Simulation summary

optB88-vdW predicts that the (100) facet of NaBaAgSnSe4 (I-4, #82) (14.8 Å slab) has an ionization potential of 5.63 eV.

optB88-vdW gives Pt substituting for Ni in Sc2Ni2O7 (Fd-3m) (1 in 8) (remark: doubtful: it includes the strain energy of another functional's geometry) a substitution energy of 0.72 eV.

r2SCAN gives the (110) facet of tantalum tin oxide Ta2SnO6 (C2/m, #12) (7.1 Å slab) an electron affinity of 2.82 eV.

r2SCAN predicts that a neutral sulfur vacancy in USAs (P4/nmm, #129) (vs. pure elements, 24 atoms/cell) has a formation energy of 4.61 eV.

r2SCAN+rVV10 gives the cesium strontium lead selenide Cs2SrPb2Se4 (C2/m, #12) a calculated smallest direct gap of 1.407 eV.

WC predicts that Ba substituting for Sr in Sr2CaAl9 (R-3m) (1 in 8) (remark: doubtful: it includes the strain energy of another functional's geometry) has a substitution energy of 0.20 eV.

optB88-vdW gives the (010) facet of tantalum oxide TaO2 (P2_1/c, #14) (9.6 Å slab) a calculated band gap of 0.60 eV. When TaO2 (P42/mnm) is measured, the band gap is 0.3 eV (film, spectroscopic ellipsometry).

vdW-DF-C09 predicts that the (010) surface of Ba2Cu2HfS5 (C2/m) (7.8 Å film) has a calculated smallest direct gap of 1.436 eV.

PBEsol predicts that VIn3O6 (R3) has a formation energy of -1.78 eV/atom.

SG4 gives the (11-20) facet of Pb2SnSTe2 (P-3m1, #164) (6.6 Å slab) (remark: doubtful: it includes the strain energy of another functional's geometry) a surface energy of 0.51 J/m2.

PBEsol gives a (11-20) film of Ti2O3 (about 8 Å thick, with S for the outermost O) a work function of 5.03 eV.

HISS predicts that the strontium iridium germanide Sr2Ir5Ge4 (Fmmm, #69) has a density of states within about 0.4 eV of the Fermi level of 0.275 states/eV per atom.